Calculated properties

| formula | symmetry | theory | remark | electronic thermal conductivity from the Wiedemann–Franz law at 300 K [W m-1 K-1] | K/G | compressional wave velocity [km s⁻¹] | transverse sound velocity [km s⁻¹] | mean sound speed [km s⁻¹] | θD [K] | lower limit of lattice thermal conductivity [W m-1 K-1] | experiment |
|---|---|---|---|---|---|---|---|---|---|---|---|
| Ti6Sn2As | P-62m | r²SCAN | metallic, and in good metals electrons carry most of the heat | 13 | 2.22 | 5.72 | 3.03 | 3.39 | 386 | 0.96 | - |
| SrMgAu2Ga2 | P-3m1 | r²SCAN | metallic, and in good metals electrons carry most of the heat | 53 | 2.07 | 3.73 | 2.02 | 2.26 | 242 | 0.56 | - |
| Co₂ScSi₂ | I4/mmm | r²SCAN | metallic, and in good metals electrons carry most of the heat | 53 | 1.63 | 7.58 | 4.41 | 4.89 | 613 | 1.6 | - |
| Ir₇Dy₄Ge₆ | Im-3m | r²SCAN | metallic, and in good metals electrons carry most of the heat | 17 | 1.65 | 4.77 | 2.76 | 3.07 | 354 | 0.86 | - |
| Y2MgRh | P4/mmm | r²SCAN | metallic, and in good metals electrons carry most of the heat | 32 | 2.58 | 4.10 | 2.07 | 2.33 | 240 | 0.55 | - |
| Ni₄La₂GeP₃ | P-4m2 | r²SCAN | metallic, and in good metals electrons carry most of the heat | 16 | 1.92 | 5.67 | 3.15 | 3.50 | 416 | 1.1 | LaNi2P1.5Ge0.5 (alloy, I4/mmm): Debye temperature = 394 K (calorimetric, T^3 term of heat capacity) |
| SnMgSc₂ | P4/mmm | r²SCAN | metallic, and in good metals electrons carry most of the heat | 28 | 1.50 | 5.38 | 3.20 | 3.54 | 375 | 0.83 | - |
| Ag₃Sc | Pmmn | r²SCAN | metallic, and in good metals electrons carry most of the heat | 59 | 2.75 | 4.18 | 2.07 | 2.32 | 263 | 0.67 | - |